crystal & space group & case & functional & result & expt. \\
\hline
Cs3 F1 S1 & Pm$\bar{3}$m & - & DSH & computed lowest direct bandgap 3.930 eV & - \\
C$_2$H$_8$MgN$_2$O$_4$S$_2$ & P2$_1$/c & 8 GPa & r²SCAN+D3(BJ) & average electron effective mass 1.13 m_e & - \\
Pb1 Rh6 Sn1 & Cm & - & mBEEF & mean density of states in a window of roughly ±0.4 eV centred on E$_F$ 1.016 states/eV per atom & - \\
hexagonal MoP & - & biaxially strained by +1% in the (11$\bar{2}$0) plane & r²SCAN+D3(BJ) & mean atomic volume 14.4 Å^3/atom & unstrained MoP (P-6m2): volume 14.35 Å³/atom (diffraction) \\